According to DFT-PBEsol, 15R-zinc sulfide ((0001) in-plane biaxial strain of +0.8%) has a minimum optical phonon frequency ω_min at the Γ point (imaginary modes negative) of 48.44 1/cm, a mean electronic dielectric constant ε∞ of 6.038, a directionally averaged long-wavelength refractive index of 2.457 and an optical birefringence (extraordinary minus ordinary) of 0.008. Experimentally, unstrained ZnS (phase not stated) has an electronic permittivity of 5.13 (square of refractive index) and a refractive index of 2.35 (at 589 nm, 293 K). Experimentally, unstrained ZnS (wurtzite, P63mc) has a size of the birefringence of 0.004 (single crystal, at 1400 nm).
At the PBEsol on HSE06 bands + SOC level, trigonal selenium ((112̄0) in-plane biaxial strain of +1.6%) shows a one-third of the trace of the electron mobility tensor at 300 K of 336.0 cm2/V·s, an average electron mobility in the strained plane at 300 K of 391.2 cm2/V·s and a 300 K electron mobility, perpendicular to the plane of strain of 225.7 cm2/V·s. Experimentally, unstrained Se (P3121) has an electron mobility of 2 cm²/(V s) (293 K).
According to vdW-DF3-opt2, 1T-tantalum diselenide (under uniaxial strain of +2% in the [11̄00] direction) has a computed E_gap of 0.0 eV. Experiment gives unstrained TaSe2 (P63/mmc) a band gap of 0 eV (a metal, no gap).
According to DFT-PBEsol, RbAsS₂ (Cc) ((010) in-plane biaxial strain of -1%) has an average volume per atom of 31 Å³/atom.
According to PET-OMAD-S+D3(BJ) (machine-learned potential), Mg₂Hg₃Se₃Te₂ (R3m) ((0001) in-plane biaxial strain of +3%) (remark: without LO-TO splitting) has a highest phonon wavenumber at q = 0 (without LO–TO splitting) of 301 1/cm.
At the PET-OMAD-S (machine-learned potential) level, BaCaGa (I4mm) shows a GH of 12.59 GPa, an aggregate Young's modulus Y (VRH) of 31.25 GPa, a single-crystal elastic constant C11 of 36.82 GPa, a single-crystal elastic constant C12 of 16.25 GPa, a single-crystal elastic constant C13 of 14.55 GPa and a single-crystal elastic constant C33 of 22.81 GPa.
According to EAM (force field), Zr₂PdAl₃ (R3̄m) (+3% [11̄00] uniaxial strain, lateral dimensions fixed) (remark: doubtful: it relaxed to a cell whose proportions differ from the given one's by over 8%) has a minimum optical phonon frequency ω_min at the Γ point (imaginary modes negative) of 74.11 1/cm.
According to DFT (r2SCAN), Au₂TlBiCl₆ (R3̄) (remark: doubtful: it relaxed to a cell whose proportions differ from the given one's by over 8%) has a direction-averaged hole mass mh (harmonic mean) of 1.821 m_0 and a max. Γ phonon freq. (computed cell) of 266.5 1/cm.
According to MACE-MPA-0 (machine-learned potential), Sn₂PbSi (I4̄2d) (under uniaxial strain of -1% in the [110] direction) has a minimum optical phonon frequency ω_min at the Γ point (imaginary modes negative) of 22.82 1/cm.
At the HSE06+BSE level, 2H-silicon carbide (P6₃mc) ((112̄0) in-plane biaxial strain of +0.75%) shows a 589 nm refractive index with excitonic contributions included of 2.741. Measurements on unstrained SiC (2H, P63mc) find a refractive index of 2.6686 (at 500 nm).
According to hybrid DFT (HSE06), MgY2Al (Immm) has a near-Fermi-level density of states (DOS, window half-width ≈ 0.4 eV) of 0.465 states/eV per atom.
At the DFT (r2SCAN) level, CaCu₄Cd (F4̄3m) (remark: without LO-TO splitting) shows a highest phonon wavenumber at q = 0 (without LO–TO splitting) of 247 1/cm.
At the rev-vdW-DF2 level, La₄CuZn (P4/mmm) (remark: doubtful) shows a near-Fermi-level density of states (DOS, window half-width ≈ 0.2 eV) of 0.992 states/eV per atom.
According to MACE-MPA-0 (machine-learned potential), YPdCdGe₂ (I4̄m2) (remark: without LO-TO splitting) has a highest phonon wavenumber at q = 0 (without LO–TO splitting) of 250 1/cm.
According to hybrid DFT (HSE06), LaFeCo2 (C2/m) has a magnetic moment of 1.5 Bohr magnetons per atom.
At the DFT-PBEsol level, Ga₄Cd (C2/m) shows an average distance from the Cd site to its 12 nearest neighbors of 3.069 Å.
At the rVV10 level, MnGaGe (P4/nmm) (under biaxial strain of -3.6% in the (100) plane, other dimensions fixed) shows a computed E_gap of 0.0 eV.
According to DFT (r2SCAN), Al8NP7 (P-4m2) (at 3 GPa) has a minimum optical phonon frequency ω_min at the Γ point (imaginary modes negative) of 130.3 1/cm, a mean phonon thermal conductivity κph at a temperature of 300 K of 56.60 W/(m K), a κ_lat ⊥ c at 300 K of 57.05 W/(m K), a lattice thermal conductivity parallel to c (300 K) of 55.70 W/(m K) and an isotopically pure lattice thermal conductivity κ_pure at 300 K, averaged over x, y and z of 56.60 W/(m K).
According to r2SCAN+D3(BJ), 1T-HfS2 (P-3m1) (-4.5% uniaxial strain along [11-20]) has a strain energy of 23.17 meV atom⁻¹ and a σ_uniaxial (tensile > 0) of -7.569 GPa.
According to HSE06+D3, WMoSe₄ (Cm) (P = 2 GPa) has a computed E_gap of 1.3 eV. In the lab, Mo0.5W0.5Se2 (monolayer, P63/mmc) shows an optical gap of 1.63 eV (monolayer, 12 K, photoluminescence).
At the DFT (r2SCAN) level, PbSnO3 (R-3) (at 6 GPa) shows a ΔV/V of -13.71 %.
At the MS-PBEl level, SrMn₂Bi₂ (I4/mmm) (P = 0.5 GPa) shows a magnetic moment of 0.0 Bohr magnetons per atom.
According to HSE12s, Mn₂ZnGaGe₂ (Cmcm) (remark: doubtful) has a MnGaGe–MnZnGe mixing energy (I4/mmm endmembers as reference) of -16.64 meV atom⁻¹.
At the B3LYP level, MgZnO₂ (P4̄m2) (under uniaxial strain of -2% in the [001] direction) shows a computed lowest direct bandgap of 4.126 eV. Experimentally, MgZnO2 (alloy, P63mc) has a band gap of 4.5 eV (film).
According to SCAN, InAl₂P₂Sb (I4̄m2) (P = 2 GPa) has an average volume per atom of 24 Å³/atom.
At the DFT-PBEsol level, TaV₂N (C2/m) shows an average volume per atom of 12 Å³/atom.
According to DFT-PBEsol, BaHfSiO₅ (C2/c) (remark: without LO-TO splitting) has a highest phonon wavenumber at q = 0 (without LO–TO splitting) of 923 1/cm.
According to hybrid DFT (HSE06), Zn₄RhNi (I4/mmm) (remark: without LO-TO splitting) has a highest phonon wavenumber at q = 0 (without LO–TO splitting) of 288 1/cm.
According to PET-MAD-S 1.6 (machine-learned potential), RbAg5 (P6/mmm) has a compression modulus of 50 GPa.
At the r2SCAN0 level, Zn₃SSe₂ (I4̄m2) shows a computed lowest direct bandgap of 3.634 eV.
According to DFT-PBEsol, PbCaF4 (I41/amd) has a direction-averaged hole mass mh (harmonic mean) of 2.849 m_0, a GH of 29.65 GPa, an aggregate Young's modulus Y (VRH) of 79.18 GPa, a single-crystal elastic constant C11 of 132.9 GPa and a single-crystal elastic constant C12 of 60.62 GPa.
According to PET-OMAD-S (machine-learned potential), BaSrAg₂Sb₂ (P3̄m1) has a compression modulus of 43 GPa.